Q: What does PET-MAD-S 1.6 (machine-learned potential) give for In5Sn in R32 (remark: without LO-TO splitting)?
A: The ω_max(Γ) is 109 cm-1.

Task: estimate the DFT-r2SCAN result for a freestanding sheet of BrGeI (biaxial strain ε_∥ = +0.5%).
Answer: elastic strain energy 0.241 meV per atom and mean normal membrane stress (tension positive) 0.168 N/m

Q: What does DFT-PBEsol give for FeO6Sr2V in P4/mmm, tetragonal?
A: The formation energy from the elements is -2.5 eV per atom.

Task: estimate the PBE+D3(BJ) result for MgSn3O4 in Cm.
Answer: B_0 36 GPa

Q: What does DFT-PBE give for Co2IrNi in P3m1, trigonal (under uniaxial strain of +1% in the [1-100] direction)?
A: The volume is 12 Å³ per atom.

Q: What does rev-vdW-DF2 give for Ge2SbScTe5 in P3m1, trigonal (ε_biax = +3% in the (0001) plane)?
A: The a-axis length is 4.342 Å, the lattice parameter c is 16.63 Å, the calculated density is 5.810 g/cm³, the average nearest-neighbor distance ⟨d_NN⟩ is 2.962 Å, the minimum distance from Ge to its nearest neighbors is 2.943 Å and the longest Ge–X distance (X = first-shell neighbor) is 3.141 Å.

Task: estimate the DFT-PBE result for Mo2S8VW in Imm2, orthorhombic (sheared by +1.5% between the [001] and [010] axes).
Answer: computed band gap 0.0 eV

Q: What does PET-OMat-S (machine-learned potential) give for ScInAlN3 in I4mm?
A: The formation energy from the elements is -0.8 eV per atom.

Q: What does DFT-PBEsol give for AlGaIn2O6 in R3, rhombohedral?
A: The computed band gap is 2.1 eV.

Task: estimate the HSEsol result for STe2Y2 in R-3m, rhombohedral.
Answer: computed band gap 0.6 eV

When unstrained LaCo5 (P6/mmm) is measured, the ordered moment is 1.76 μB (for Co, 293 K, time-of-flight neutron powder diffraction).
Task: estimate the DFT-PBEsol result for CaCu5-type LaCo5 in P6/mmm (+1% uniaxial strain along [1-100]).
Answer: DOS within ~0.2 eV of E_F 1.578 states/eV per atom, degree of spin polarisation around E_F -79.36 %, largest on-site spin moment 1.491 μB, elastic strain energy 0.345 meV per atom and uniaxial tensile stress (negative in compression) 0.893 GPa

Task: estimate the DFT-PBEsol result for 2H-zinc selenide (ε_biax = +1% in the (0001) plane).
Answer: out-of-plane strain normal to (0001) -0.607 %

Q: What does rSCAN give for a freestanding sheet of MoS2 (molybdenum disulphide)?
A: The E_vac − E_CBM is 4.5 eV.

Task: estimate the DFT-PBEsol result for CuPt-type AsGa2Sb (under uniaxial strain of -0.5% in the [0001] direction).
Answer: DOS within ~0.2 eV of E_F 0.027 states/eV per atom, elastic strain energy 0.254 meV per atom and uniaxial tensile stress (negative in compression) -0.547 GPa

Task: estimate the rVV10 result for C3Ge2 in R3m, rhombohedral (biaxially strained by -3% in the (0001) plane, cell otherwise fixed) (remark: doubtful).
Answer: DOS within ~0.2 eV of E_F 0.149 states/eV per atom

Q: What does AM05 give for BCuGaTe4 in I-4, tetragonal?
A: The B_0 is 40 GPa.

Task: estimate the DFT-PBEsol result for Fe2Ni in I4/mmm, tetragonal (under 1.5 GPa).
Answer: DOS within ~0.2 eV of E_F 0.796 states/eV per atom, average Fermi velocity 3.561 10⁵ m/s, degree of spin polarisation around E_F -8.51 % and largest on-site spin moment 2.356 μB

Task: estimate the MACE-MPA-0 (machine-learned potential) result for FePd6Au in P4/mmm.
Answer: formation energy from the elements -0.1 eV per atom

Task: estimate the PBE+D3(BJ) result for CdHgSe2 in P-4m2, tetragonal (ε_biax = -1% in the (001) plane).
Answer: volume 29 Å³ per atom

Task: estimate the DFT-PBE result for La3ScO6 in Cm (remark: doubtful: it includes the strain energy of another functional's geometry).
Answer: formation energy from the elements -3.5 eV per atom

Task: estimate the DFT-PBE result for Hf2S (dihafnium sulfide) in P63/mmc, hexagonal (ε_biax = -1.6% in the (0001) plane).
Answer: out-of-plane strain normal to (0001) 1.133 %

Task: estimate the DFT-PBE result for FeZrO3 in R3c.
Answer: largest on-site spin moment 3.365 μB

Task: estimate the DFT-PBEsol result for SnWO5 in Pm (+4.5% shear strain between [001] and [010]).
Answer: τ_shear 2.089 GPa

Q: What does DFT-PBE give for zinc-blende GeSi in F-43m, cubic?
A: The modulus of rigidity (Hill average) is 55.12 GPa, the polycrystalline Young's modulus (Hill) is 132.5 GPa, the ΔE relative to Pmma is 11.14 meV per atom, the Poisson's ratio (Hill) is 0.202 and the empirical Vickers hardness estimate is 8.322 GPa.

Task: estimate the DFT-PBEsol result for Al3BP3Sb in P3m1, trigonal (in the unit cell of Ga3BP3Sb).
Answer: DOS within ~0.2 eV of E_F 0.159 states/eV per atom

Q: What does PET-OMAD-S (machine-learned potential) give for AsBGaSb in Immm, orthorhombic?
A: The volume is 18 Å³ per atom.

Experimentally, Pt (Fm-3m) has a shear modulus of 61 GPa (fcc), a Young's modulus of 169 GPa (fcc, 293 K, dynamic), a C11 of 347 GPa (cubic, single crystal, 298 K) and a C12 of 250.7 GPa (fcc, 298 K).
Task: estimate the DFT-PBEsol result for Pt (platinum) in Fm-3m, cubic.
Answer: DOS within ~0.2 eV of E_F 1.778 states/eV per atom, average Fermi velocity 4.328 10⁵ m/s, modulus of rigidity (Hill average) 70.68 GPa, polycrystalline Young's modulus (Hill) 196.2 GPa, single-crystal elastic constant C11 364.2 GPa and single-crystal elastic constant C12 256.0 GPa

Task: estimate the DFT-PBE result for CoMoNbRu in Pmmm, orthorhombic.
Answer: DOS within ~0.2 eV of E_F 1.067 states/eV per atom and average Fermi velocity 4.493 10⁵ m/s

Q: What does PBE+D3(BJ) give for B2NP in C2/m, monoclinic?
A: The B_0 is 96 GPa.

When unstrained Cu2O (Pn-3m) is measured, the band gap is 2.1 eV (298 K).
Q: What does PBE0 give for Cu2O in Pn-3m (+2% uniaxial strain along [111])?
A: The computed band gap is 2.6 eV.

Task: estimate the PET-OMAD-S (machine-learned potential) result for GeN8Si5 in F-43m, cubic.
Answer: volume 9 Å³ per atom

Measurements on AgAlTe2 (I-42d) find a volume of 29.31 Å³/atom (diffraction).
Q: What does PET-OMat-S (machine-learned potential) give for AgAlTe2 in P-421m, tetragonal?
A: The volume is 26 Å³ per atom.